First-principles data

1. Ca2Ga4PdPtSn2 (Amm2): mBEEF DOS near E_F (about ±0.4 eV) 0.349 states/eV per atom, enthalpy of mixing ΔH_mix from the I4mm end members CaPdGa2Sn and CaPtGa2Sn 0.552 meV atom⁻¹
2. Zr8CuRuRh2 (I4/mmm): r²SCAN DOS near E_F (about ±0.4 eV) 0.737 states/eV per atom
3. As4CdGeHgSn (I-4): r²SCAN DOS near E_F (about ±0.4 eV) 0.132 states/eV per atom, highest Γ-point phonon frequency of the simulation cell 257.2 cm-1, enthalpy of mixing ΔH_mix from the I-42m end members Cd2SnGeAs4 and Hg2SnGeAs4 0.782 meV atom⁻¹
4. MoNbP3V (R3): OFR2 DOS near E_F (about ±0.4 eV) 0.476 states/eV per atom
5. AgCMnSc2 (P4/mmm), uniaxial strain ∥ [001]: +0.5%: r2SCAN+rVV10 DOS near E_F (about ±0.4 eV) 0.475 states/eV per atom, highest spin magnetic moment among all atomic sites 3.108 μB
6. Ag2In (Cmcm): AM05 DOS near E_F (about ±0.4 eV) 0.291 states/eV per atom
7. AgMg5 (P-62m): HSE DOS near E_F (about ±0.4 eV) 0.263 states/eV per atom, highest Γ-point phonon frequency of the simulation cell 276.8 cm-1
8. Ca8CoPt (Fm-3m): LDA DOS near E_F (about ±0.4 eV) 0.739 states/eV per atom
9. Ge2Mg (R-3m): r²SCAN DOS near E_F (about ±0.4 eV) 0.229 states/eV per atom
10. AsCdSbSn (Cm): HSE DOS near E_F (about ±0.4 eV) 0.047 states/eV per atom
11. CoPt3 (Pm-3m): r2SCAN+rVV10 DOS near E_F (about ±0.4 eV) 0.781 states/eV per atom, spin polarization around the Fermi energy -19.40 %, highest spin magnetic moment among all atomic sites 2.257 μB; vs lab value: ordered moment = 1.64 μB (for Co, polarized neutron diffraction)
12. Hf2InNb2 (I4/mmm): HSE DOS near E_F (about ±0.4 eV) 0.717 states/eV per atom
13. MoTa3 (P4/mmm): GGA-PBEsol DOS near E_F (about ±0.4 eV) 1.081 states/eV per atom
14. Sn4Ge2Si3C3 (Cm): r²SCAN DOS near E_F (about ±0.4 eV) 0.154 states/eV per atom, highest Γ-point phonon frequency of the simulation cell 597.3 cm-1, enthalpy of mixing ΔH_mix from the P3m1 end members Ge2SiC and Sn2SiC 10.91 meV atom⁻¹
15. Ir2O8TiV (Immm): PBEsol+U DOS near E_F (about ±0.4 eV) 0.377 states/eV per atom, spin polarization around the Fermi energy -1.27 %, highest spin magnetic moment among all atomic sites 1.119 μB
16. Fe2Nb9Ru (C2/m), (001) in-plane biaxial strain of +2%, no out-of-plane cell relaxation: GGA-PBEsol DOS near E_F (about ±0.4 eV) 0.845 states/eV per atom, E(ε) − E(0) 17.71 meV atom⁻¹, mean in-plane stress σ_∥ (positive = tensile) 8.530 GPa